SnMo₆S₈ Chevrel phase; r2SCAN; volume per atom: 18.9 A^3/atom [measured: volume = 18.43 Å³/atom (diffraction)]
monoclinic BPSe₂S₂ [C2, no. 5]; r2SCAN+rVV10; volume per atom: 23.5 A^3/atom
rhombohedral Ni₃Sb₂Se₂ [R3̄m, no. 166]; r2SCAN; volume per atom: 18.9 A^3/atom
orthorhombic HgUO₄ [Cmmm, no. 65]; r2SCAN+rVV10; volume per atom: 15.1 A^3/atom
UO2(SO4) [P-1]; r2SCAN+rVV10; volume per atom: 15.8 A^3/atom [measured: UO2(SO4) (P21/c): volume = 15.08 Å³/atom (diffraction)]
monoclinic Cs₃Cu₈Se₆ [C2/m, no. 12]; r2SCAN; volume per atom: 22.5 A^3/atom [measured: volume = 22.98 Å³/atom (diffraction)]
ScNi4As2 [P42/mnm]; r2SCAN; volume per atom: 13.2 A^3/atom
hexagonal BN (boron nitride) [P6₃/mmc, no. 194]; r2SCAN+rVV10; volume per atom: 9.5 A^3/atom [measured: volume = 9.04 Å³/atom (diffraction)]
rhombohedral Na₃Er₂Cl₉ [R32, no. 155]; r2SCAN; volume per atom: 27.3 A^3/atom
rhombohedral La₂CeO₅ [R3̄m, no. 166]; r2SCAN; volume per atom: 15.3 A^3/atom
trigonal Ni₃GaAl₂ [P3̄m1, no. 164]; r2SCAN; volume per atom: 11.8 A^3/atom
rhombohedral ScGa₇Al₂O₁₅ [R3̄, no. 148]; r2SCAN; volume per atom: 9.6 A^3/atom
tetragonal Rb₂LaBrF₄ [P4/mmm, no. 123]; r2SCAN+D3; volume per atom: 21.8 A^3/atom
scheelite-type lead tungsten oxide [I4₁/a, no. 88]; r2SCAN; volume per atom: 15.1 A^3/atom [measured: volume = 14.81 Å³/atom (290 K, diffraction)]
LiMgVO4 [Cmcm]; r2SCAN+rVV10; volume per atom: 10.6 A^3/atom [measured: volume = 10.80 Å³/atom (293 K, diffraction)]
monoclinic GeS (germanium(II) sulfide) [P2₁/c, no. 14]; r2SCAN+D4; volume per atom: 21.6 A^3/atom [measured: GeS (Pnma): volume = 20.48 Å³/atom (diffraction)]
rhombohedral PtTe [R3̄m, no. 166]; r2SCAN+D4; volume per atom: 23.9 A^3/atom [measured: volume = 22.65 Å³/atom (diffraction)]
trigonal YHf₂W₃Re₃ [P3̄m1, no. 164]; r2SCAN; volume per atom: 18.1 A^3/atom
cubic Rb₂Pt [Fm3̄m, no. 225]; rev-vdW-DF2; volume per atom: 39.9 A^3/atom
Ba2CuO2Cl [R-3m]; r2SCAN; volume per atom: 25.0 A^3/atom [measured: volume = 24.99 Å³/atom (diffraction)]
orthorhombic La₃AsS₃ [P222₁, no. 17]; r2SCAN+rVV10; volume per atom: 24.6 A^3/atom
orthorhombic RbOH (rubidium hydroxide) [Pnma, no. 62]; r2SCAN; volume per atom: 16.8 A^3/atom
NiHf2S6 [P-3m1]; r2SCAN+rVV10; volume per atom: 20.3 A^3/atom
tetragonal Ba₄Ta₃O₈N₂ [I4/mmm, no. 139]; r2SCAN; volume per atom: 15.0 A^3/atom